First-principles data

PET-OMat-S (machine-learned potential) predicts that Hg3SnZnTe5 [R3m] has a V/N of 28.9 Å^3/atom.

Experiment gives K2FeF5 (C2/m) a volume of 15.10 Å³/atom (296 K, diffraction). PET-OMat-S (machine-learned potential) gives tetragonal K2FeF5 [P4/mmm, no. 123] a V/N of 18.4 Å^3/atom.